DFT results

* BaNiCu2 (R-3m): PET-OMat-S (machine-learned potential) (remark: without LO-TO splitting) highest zone-center phonon frequency 228 cm⁻¹
* tetragonal Cr1 O2 Sr1 (P4/mmm), (100) biaxial strain, ε = -1%: PBEsol+DMFT theoretical band gap 1.9 eV
* trigonal Mo1 S6 Sn1 Ta1 (P3m1): DFT-HSE06 (remark: doubtful: it includes the strain energy of another functional's geometry) formation energy -0.6 eV per atom
* tetragonal Au2 Cu1 In1 (I4/mmm): DFT-HSE06 density of states within about 0.2 eV of the Fermi level 0.225 states/eV per atom, mean Fermi velocity 16.02 10⁵ m/s
* Y2Co5As2 (P4/mmm): DFT-PBEsol elastic constant C13 106.6 GPa, elastic constant C33 204.6 GPa, elastic constant C44 73.84 GPa, largest spin moment on one atom 0.620 μB, magnetocrystalline anisotropy (positive for an easy axis) -0.036 meV/atom, magnetocrystalline anisotropy per volume (positive for an easy axis) -0.398 MJ/m³
* triclinic C10H14O4Pt (P-1), at a pressure of 4 GPa: optB88-vdW (remark: doubtful) hole mass (harmonic mean over directions) 1.415 m_e
* SbAlO3 (R3m): DFT-r2SCAN theoretical band gap 3.6 eV
* orthorhombic C1 Cr2 N3 Zr2 (Imm2): PBEsol+DMFT theoretical band gap 0.0 eV
* rock-salt GaN (Fm-3m): DFT-PBEsol volume 9 Å³ per atom [experiment: GaN (P63mc): volume = 11.52 Å³/atom (diffraction)]
* hexagonal Te1 Zn1 (P63mc), (0001) biaxial strain, ε = +1%: DFT-r2SCAN volume 29 Å³ per atom [experiment: unstrained Te1 Zn1 (F-43m): volume = 28.08 Å³/atom (diffraction)]
* MoO3-II (P21/m), uniaxial [100] strain of +3%: M08-SO theoretical smallest direct gap 7.819 eV [experiment: MoO3 (orthorhombic alpha-MoO3, Pnma): smallest direct gap = 3.2 eV (nanostructure, diffuse reflectance spectroscopy)]
* MnV2Te4 (Cm): DFT-PBEsol density 7.608 g/cm³, mean distance to the nearest neighbour 2.633 Å, lattice constant b 3.570 Å, lattice constant c 6.551 Å, β of the conventional cell 116.1 °, mean distance from the Mn site to its 8 nearest neighbours 2.818 Å
* tetragonal Cu1 O8 Zn7 (P4/mmm): DFT (LDA) density of states within about 0.4 eV of the Fermi level 0.141 states/eV per atom, largest spin moment on one atom 0.000 μB
* cubic Ag1 B1 C4 N4 (P-43m), (001) biaxial strain, ε = -0.8%: DFT-HSE06 theoretical band gap 6.0 eV
* cubic Au1 Cu1 (Pm-3m), (001)-plane biaxial strain: +2.4%, cell clamped out of plane: EAM (force field) energy relative to the unstrained cell 21.70 meV/atom, mean in-plane stress, positive in tension 9.120 GPa
* tetragonal Cd1 Mg1 S4 Zn2 (I-42m): DFT-PBEsol mean electron effective mass 0.18 electron masses
* triclinic C12H14N4O6Zn (P-1), at a pressure of 1 GPa: PET-OMAD-S+D3(BJ) (machine-learned potential) volume 9 Å³ per atom [experiment: C12H14N4O6Zn (P-1) at ambient pressure: volume = 9.92 Å³/atom (293 K, diffraction)]
* orthorhombic Pd1 Sn3 (Pmmn): TASK (remark: doubtful: the k-mesh, or the interpolation on it, may be too coarse) density of states within about 0.2 eV of the Fermi level 0.410 states/eV per atom
* rhombohedral As2 Pb1 Sn1 (R3m), in the SnSbAs2 lattice: DFT-HSE06 density of states within about 0.2 eV of the Fermi level 0.414 states/eV per atom, mean Fermi velocity 7.516 10⁵ m/s
* Bi4As2Se3 (P-3m1): HSE12 theoretical smallest direct gap 0.884 eV
* tetragonal Au4 Mn1 Ti1 Zn2 (P4/mmm): DFT (LDA) net magnetic moment 0.5 μB per atom
* trigonal Al2 Mg1 O6 Sn1 (P-3m1): MACE-MPA-0+D3(BJ) (machine-learned potential) shear modulus (Hill average) 66.30 GPa, Young's modulus (Hill average) 167.6 GPa, elastic constant C11 294.9 GPa, elastic constant C12 115.4 GPa, elastic constant C13 64.45 GPa, elastic constant C33 118.0 GPa
* monoclinic Ag2 Cu1 S1 Si1 Te3 (Cm): PET-MAD-S 1.6 (machine-learned potential) (remark: without LO-TO splitting) highest zone-center phonon frequency 452 cm⁻¹
* monoclinic Al2 In4 N1 Sb5 (Pm): DFT-PBEsol formation energy 0.0 eV per atom
* trigonal Ge3 S5 Te1 (P3m1), in the Hf3S5Te lattice: r2SCAN+rVV10 mean distance to the nearest neighbour 2.530 Å, mean distance from the Ge site to its first shell of neighbours 2.495 Å
* TiRhCoGe (R3m), -1.6% biaxial strain in the (0001) plane: DFT-PBEsol (remark: doubtful: the gap is so narrow that the bands may be inverted) hole mass (harmonic mean over directions) 0.423 m_e
* MgAg2SiSe4 (I-42m): DFT-PBEsol shear modulus (Hill average) 14.68 GPa, Young's modulus (Hill average) 40.54 GPa, elastic constant C11 69.38 GPa, elastic constant C12 51.60 GPa, elastic constant C13 50.08 GPa
* monoclinic P1 Sb5 Sc6 (C2/m): BEEF-vdW density of states within about 0.4 eV of the Fermi level 0.219 states/eV per atom
* tetragonal Ba1 K2 O4 Pt1 (I-4m2), (001) biaxial strain, ε = -1%: DFT-r2SCAN strain normal to the (001) plane 0.713 %
* ilmenite-type MgGeO3 (R-3), -1% uniaxial strain along [0001]: DFT-HSE06 theoretical smallest direct gap 6.126 eV, hole mass (harmonic mean over directions) 1.864 m_e, energy relative to the unstrained cell 0.987 meV/atom, uniaxial stress, positive in tension -2.917 GPa [experiment: unstrained MgGeO3 (Pbca): optical gap = 5.68 eV (polycrystal, 295 K, diffuse reflectance)]
* cubic Al1 Co1 Nb1 Ru1 (F-43m): DFT-PBEsol lowest optical phonon at the zone centre (negative if imaginary) 199.8 cm⁻¹
* monoclinic S3 Se1 V1 Zr1 (Pm), uniaxial [010] strain of +0.75%: MS-B86bl density of states within about 0.2 eV of the Fermi level 0.307 states/eV per atom, spin polarisation near the Fermi level 76.20 %, largest spin moment on one atom 1.305 μB